First-principles data

CsCl-type RuSi in Pm-3m (-2.4% [111] uniaxial strain) was studied in PBEsol+DMFT, where its theoretical band gap equals 0.00 eV. In experiments on unstrained RuSi (P213), the band gap is 0.31 eV (activated resistivity).
Within hybrid DFT (HSE06), Sn2Ge3 in R-3m (remark: doubtful) is found to have a theoretical band gap of 0.21 eV.